DFT results

[r2SCAN] NbRe in Fd-3m: volume = 16.1 Å³/atom
[PBE] CrO(OH) in Pnma: volume = 8.3 Å³/atom; vs observed: CrO(OH) (Pmn21): volume = 7.82 Å³/atom (diffraction)
[r2SCAN+rVV10] Cs4SnF6 in Imm2: volume = 25.8 Å³/atom
[r2SCAN+rVV10] NaAg3S2 in C2/m: volume = 20.5 Å³/atom; vs observed: NaAg3S2 (Fd-3m): volume = 19.66 Å³/atom (diffraction)